Calculated properties

* InTe3 (space group R3m, No. 160): PBEsol a 4.115 Å, unit-cell parameter c 24.00 Å, crystal density 7.042 g/cm³, mean nearest-neighbour (NN) spacing 3.034 Å
* S4TeZn5 (space group I-4m2, No. 119), -1.5% biaxial strain in the (001) plane: LDA a 3.807 Å, unit-cell parameter c 27.53 Å, crystal density 4.850 g/cm³, mean nearest-neighbour (NN) spacing 2.329 Å, minimum first-shell distance around Zn 2.306 Å, largest Zn–ligand distance in the first coordination shell 2.535 Å
* HfZrO4 (space group P-4m2), -1% biaxial strain in the (001) plane: PBEsol a 3.534 Å, unit-cell parameter c 5.177 Å, crystal density 8.572 g/cm³, mean nearest-neighbour (NN) spacing 2.057 Å, minimum first-shell distance around Hf 2.052 Å, largest Hf–ligand distance in the first coordination shell 2.052 Å
* S4SeZn5 (space group R3m, No. 160), at 6 GPa: PBEsol a 3.738 Å, unit-cell parameter c 45.97 Å, crystal density 4.784 g/cm³, mean nearest-neighbour (NN) spacing 2.279 Å
* AlO6Pb2Ta (space group P4/mmm, No. 123), -0.5% biaxial strain in the (001) plane: PBE a 3.967 Å, unit-cell parameter c 7.941 Å, crystal density 9.547 g/cm³, mean nearest-neighbour (NN) spacing 2.105 Å, minimum first-shell distance around Pb 2.622 Å, largest Pb–ligand distance in the first coordination shell 3.004 Å
* CGe2Si2Sn (space group Imm2, No. 44), +1% biaxial strain in the (001) plane: PBEsol a 3.650 Å, lattice parameter b 3.876 Å, unit-cell parameter c 16.32 Å, crystal density 4.780 g/cm³, mean nearest-neighbour (NN) spacing 2.235 Å, minimum first-shell distance around C 2.041 Å
* AgW (space group Cmmm, No. 65), at 7.5 GPa: PBEsol a 3.094 Å, lattice parameter b 4.263 Å, unit-cell parameter c 4.705 Å, crystal density 15.61 g/cm³, mean nearest-neighbour (NN) spacing 2.634 Å, minimum first-shell distance around W 2.634 Å
* BaCaHf2O6 (space group Pm), +2.25% uniaxial strain along [010]: PBEsol a 4.137 Å, lattice parameter b 5.949 Å, unit-cell parameter c 5.780 Å, crystal density 7.358 g/cm³, mean nearest-neighbour (NN) spacing 2.151 Å, minimum first-shell distance around Ba 2.823 Å
* CMoN3TaW2 (space group P3m1, No. 156): PBE a 2.891 Å, unit-cell parameter c 11.58 Å, crystal density 13.84 g/cm³, mean nearest-neighbour (NN) spacing 2.176 Å
* C2NbSi (space group P3m1, No. 156): PBE a 3.217 Å, unit-cell parameter c 5.540 Å, crystal density 4.850 g/cm³, mean nearest-neighbour (NN) spacing 1.966 Å
* MoO12W3 (space group Pmm2, No. 25), -1.5% biaxial strain in the (001) plane: PBEsol a 5.240 Å, lattice parameter b 10.48 Å, unit-cell parameter c 3.997 Å, crystal density 6.348 g/cm³, mean nearest-neighbour (NN) spacing 1.812 Å, minimum first-shell distance around Mo 1.712 Å
* Pd6AlBBi (space group P-6), -3.6% uniaxial strain along [0001]: r2SCAN a 7.167 Å, unit-cell parameter c 3.019 Å, crystal density 10.95 g/cm³, mean nearest-neighbour (NN) spacing 2.405 Å, minimum first-shell distance around Pd 2.213 Å, largest Pd–ligand distance in the first coordination shell 2.487 Å
* Ba2NdFe3O8 (space group P4/mmm): PBE+U a 3.986 Å, unit-cell parameter c 12.06 Å
* In2NP (space group P4/mmm, No. 123): PBEsol a 3.619 Å, unit-cell parameter c 5.096 Å, crystal density 6.832 g/cm³, mean nearest-neighbour (NN) spacing 2.548 Å
* GaO6Pb2Sb (space group P4/mmm, No. 123): PBEsol a 3.955 Å, unit-cell parameter c 8.008 Å, crystal density 9.303 g/cm³, mean nearest-neighbour (NN) spacing 2.109 Å, minimum first-shell distance around Ga 1.978 Å, largest Ga–ligand distance in the first coordination shell 2.036 Å
* C5Ti4W (space group R-3m, No. 166), +3% biaxial strain in the (10-10) plane: PBE a 3.053 Å, unit-cell parameter c 38.85 Å, crystal density 6.766 g/cm³, mean nearest-neighbour (NN) spacing 2.164 Å, minimum first-shell distance around W 2.176 Å, largest W–ligand distance in the first coordination shell 2.211 Å
* Cu3Fe3MoO8 (space group R-3m, No. 166): PBE+U a 6.643 Å, unit-cell parameter c 16.18 Å
* Ho5Ni2In4 (space group Pbam): PBE a 7.964 Å, lattice parameter b 17.82 Å, unit-cell parameter c 3.594 Å; vs measured: a = 7.886 Å (300 K, neutron powder diffraction, on the paper's own axes)
* Cd3SSeTe (space group P3m1, No. 156): PBE a 4.417 Å, unit-cell parameter c 10.85 Å, crystal density 5.216 g/cm³, mean nearest-neighbour (NN) spacing 2.659 Å
* O8SiSn3 (space group Immm, No. 71): PBEsol a 6.168 Å, lattice parameter b 6.557 Å, unit-cell parameter c 6.574 Å, crystal density 6.398 g/cm³, mean nearest-neighbour (NN) spacing 1.905 Å, minimum first-shell distance around O 1.808 Å
* MgZn5O6 (space group Cm), +0.8% biaxial strain in the (001) plane: PBE a 17.20 Å, lattice parameter b 3.320 Å, unit-cell parameter c 5.240 Å, crystal density 4.963 g/cm³, mean nearest-neighbour (NN) spacing 2.004 Å, minimum first-shell distance around Zn 2.007 Å
* ZnTiCS (space group R3m): PBE a 3.631 Å, unit-cell parameter c 17.70 Å, crystal density 3.879 g/cm³, mean nearest-neighbour (NN) spacing 2.040 Å
* As2NiSn (space group R3m, No. 160): PBE a 3.988 Å, unit-cell parameter c 20.47 Å, crystal density 5.781 g/cm³, mean nearest-neighbour (NN) spacing 2.412 Å, minimum first-shell distance around Ni 2.316 Å, largest Ni–ligand distance in the first coordination shell 2.351 Å
* BiCl6Li (space group R-3, No. 148), +1% uniaxial strain along [0001]: PBEsol a 6.245 Å, unit-cell parameter c 17.32 Å, crystal density 3.650 g/cm³, mean nearest-neighbour (NN) spacing 2.516 Å, minimum first-shell distance around Bi 2.509 Å, largest Bi–ligand distance in the first coordination shell 2.509 Å
* austenite (Fe): PBE (remark: not the ground state) a 3.497 Å, ⟨d⟩ from the Fe site to its 12 NNs 2.473 Å; vs measured: a = 3.647 Å (γ)
* Hg2LaMg (space group Fm-3m, No. 225): PBE a 7.445 Å, crystal density 9.084 g/cm³, mean nearest-neighbour (NN) spacing 3.224 Å, minimum first-shell distance around La 3.224 Å, largest La–ligand distance in the first coordination shell 3.224 Å
* AlGa2Sb3 (space group I-4m2, No. 119): PBE a 4.414 Å, unit-cell parameter c 18.54 Å, crystal density 4.890 g/cm³, mean nearest-neighbour (NN) spacing 2.693 Å, minimum first-shell distance around Sb 2.691 Å, largest Sb–ligand distance in the first coordination shell 2.695 Å
* Au2HgSn (space group P-6m2, No. 187), at 0.5 GPa: LDA a 4.246 Å, unit-cell parameter c 16.59 Å, crystal density 13.71 g/cm³, mean nearest-neighbour (NN) spacing 2.782 Å, minimum first-shell distance around Hg 2.804 Å, largest Hg–ligand distance in the first coordination shell 2.811 Å
* Al3GaO6 (space group R3, No. 146): PBEsol a 4.835 Å, unit-cell parameter c 13.13 Å, crystal density 4.623 g/cm³, mean nearest-neighbour (NN) spacing 1.874 Å, minimum first-shell distance around Ga 1.912 Å, largest Ga–ligand distance in the first coordination shell 2.093 Å
* AuIn4Pt (space group R-3m, No. 166), +1.5% biaxial strain in the (0001) plane: PBEsol a 4.624 Å, unit-cell parameter c 22.01 Å, crystal density 10.41 g/cm³, mean nearest-neighbour (NN) spacing 2.763 Å, minimum first-shell distance around Pt 2.720 Å, largest Pt–ligand distance in the first coordination shell 2.793 Å
* CoCs2Se2 (space group Ibam, No. 72): PBEsol (remark: not the ground state) a 7.316 Å, lattice parameter b 14.13 Å, unit-cell parameter c 6.460 Å, crystal density 4.801 g/cm³, mean nearest-neighbour (NN) spacing 2.852 Å, minimum first-shell distance around Co 2.399 Å
* Fe3Se4 (space group C2/m, No. 12), no spin: PBEsol a 11.51 Å, lattice parameter b 3.491 Å, unit-cell parameter c 5.937 Å, crystal density 7.661 g/cm³, mean nearest-neighbour (NN) spacing 2.346 Å; vs measured: Fe3Se4 (C2/m): b = 3.54 Å (diffraction, on the paper's own axes); Fe3Se4 (monoclinic, pseudo NiAs type, C2/m): density 6.52 g/cm³ (powder, 293 K, X-ray density from cell, neutron diffraction)